We ran PBEsol on the (100) surface of CdHfAs2O8 (I-4m2) (10.3 Å film) and found that its surface energy γ is 0.5 J m⁻².
We ran HSE06 on neutral Te on the Ge site (Te_{Ge}) in a sheet of GeTe (supercell size: 36 atoms) and found that its electron affinity is 3.7 eV.
When the (11-20) surface of AlB3P2As2 (R3m) (6.8 Å film) is calculated with LDA, the ionization potential is 5.4 eV.
We ran SCAN on Zn substituting for B in CaB2H8 (P42/m) (25% Zn) (remark: doubtful) and found that its total spin moment per cell is 0.200 Bohr magnetons and its max. atomic spin moment ms is 0.050 Bohr magnetons.
We ran PBEsol on a (11-20) slab of ordered Ta0.5Nb1.5Mo (No. 164) (4.6 Å slab) and found that its density of states within about 0.2 eV of the Fermi energy is 1.312 states/eV per atom.
We ran PBEsol on a (100) slab of stishovite (SiO2) (No. 136) (8.5 Å slab) and found that its ionization potential is 8.6 eV. In the lab, SiO2 (amorphous) shows an ionisation energy of 9.4 eV.
We ran rSCAN on a nanosheet of WSSe (No. 164) (1-layer-thick film) (remark: doubtful) and found that its electron affinity is 4.1 eV.
We ran PBEsol on a (010) slab of MoHfSi (No. 62) (3.5 Å slab) and found that its surface energy γ is 2.7 J m⁻².
We ran r2SCAN on a (100) slab of B3Sb2As (No. 44) (5.4 Å slab) and found that its workfunction is 5.4 eV.
When Cd5S2SeTe2 (R3m) is calculated with PET-MAD-S 1.6 (machine-learned potential), the elastic tensor component C44 is 13.70 GPa, the Poisson's ratio νH in the Hill approximation is 0.347, the isotropic aggregate VP is 3.536 km s⁻¹, the polycrystalline transverse sound velocity is 1.710 km s⁻¹ and the Debye temperature derived from elastic moduli is 184.6 K.
We ran PBEsol on a (11-20) slab of AuPd (No. 187) (4.2 Å slab) and found that its calculated band gap Eg is 0.0 eV.
We ran PBE+D3(BJ) on a sheet of W2MoS5Se (Cm) (1 layer) and found that its hole effective mass (harmonic mean over directions) is 0.482 mₑ.
We ran r2SCAN on an Au-for-Mg substitution (Au_{Mg}) (site 3 of 3) in ZnMg2O3 (No. 187) (on 1 of 16 sublattice sites) and found that its unit-cell parameter a is 3.502 Å, its c is 12.79 Å, its average bond length at the dopant site (5 nearest neighbors) is 2.284 Å and its relative change in volume per atom is 1.619 %.
When a neutral O interstitial in MnSe (P-3m1) (36-atom cell) is calculated with LDA (remark: doubtful), the total spin moment per cell is 0.417 Bohr magnetons and the max. atomic spin moment ms is 4.278 Bohr magnetons.
We ran PBEsol on NiCoFe (No. 107) and found that its formation enthalpy is 0.0 eV per atom.
When a (110) slab of fluorite-type CuAl2 (No. 225) (8.1 Å slab) is calculated with PBEsol, the density of states within about 0.2 eV of the Fermi energy is 0.480 states/eV per atom.
When GaIrTh (No. 157) is calculated with r2SCAN, the density of states within about 0.4 eV of the Fermi energy is 0.591 states/eV per atom.
We ran PBE on a (11-20) slab of LaLi3CSe (No. 156) (8.1 Å slab) and found that its average nearest-neighbor distance is 2.289 Å, its geometric slab thickness excluding atomic radii is 8.072 Å and its separation of the closest pair of atoms is 2.081 Å.
When a vanadium-for-Ti substitution in SnTiO4 (No. 65) (on 1 of 4 sublattice sites) is calculated with HSE06+D3(BJ) (remark: doubtful), the calculated largest eigenvalue gap in the neighborhood of the Fermi level is 3.094 eV.
We ran PBE on a (001) slab of GeSiN2O (No. 4) (14.4 Å slab) and found that its ionization potential is 6.5 eV.
When a neutral Y vacancy in Y2Sc3N5 (R-3m) (30-atom cell) is calculated with PW91 (remark: doubtful: the moment doesn't fit the electron count, so bands are partly filled on this k-mesh), the total spin moment per cell is 1.585 Bohr magnetons and the max. atomic spin moment ms is 0.199 Bohr magnetons.
We ran HSE06@PBE on wurtzite InP (P63mc) and found that its calculated band gap Eg is 1.3 eV. When InP (P63mc) is measured, the band gap is 1.42 eV (nanostructure, 300 K, photoluminescence).
When a nanosheet of ZrTe2 (No. 164) (layer count 4) is calculated with optB88-vdW, the density of states within about 0.2 eV of the Fermi energy is 0.328 states/eV per atom.
When a (10-10) slab of HgTe (No. 154) (10.9 Å slab) is calculated with PBE, the electron affinity is 4.2 eV. When HgTe (F-43m) is measured, the electron affinity is 5.5 eV.